Computed values

Crystal  Symmetry  Functional  Volume per atom [Å3/atom]  observed
Rb$_{2}$Co$_{2}$O$_{5}$  R32  r2SCAN+U  20  -
ZrCuAl$_{2}$  Cmcm  DFT (r2SCAN)  16  -
LiLa2Cd  Fm-3m  DFT (r2SCAN)  30  -
TlMnTe2  I-4m2  DFT (r2SCAN)  32  -
Ni$_{2}$O$_{2}$F  C2/m  DFT (r2SCAN)  10  -
edgarbaileyite (Hg$_{6}$Si$_{2}$O$_{7}$)  -  DFT (PBE)  18  volume = 16.74 Å³/atom (diffraction)
BaHfF6  R-3  DFT (r2SCAN)  15  -
Rb$_{4}$Ru$_{3}$Cl$_{12}$  R$\bar{3}$m  r2SCAN+rVV10  25  -
Li2ThF6  P321, No. 150  PBE0  11  -
Ni$_{2}$Cr$_{2}$O$_{7}$  P$\bar{3}$1m  r2SCAN+rVV10  13  -
B$_{2}$SO$_{6}$  I$\bar{4}$2d  DFT (PBE)  10  -
EuGaHF$_{4}$  P4/nmm  r2SCAN+rVV10  15  -
NaLi$_{2}$AlH$_{6}$  R3  DFT (r2SCAN)  9  -
hexagonal NbSi$_{2}$  -  DFT (r2SCAN)  15  volume = 14.60 Å³/atom (diffraction)
P$_{4}$S$_{4}$  R3m  r2SCAN+D4  27  P4S4 (C2/c): volume = 23.57 Å³/atom (diffraction)
NOCl  Pnma  r2SCAN+D4  19  -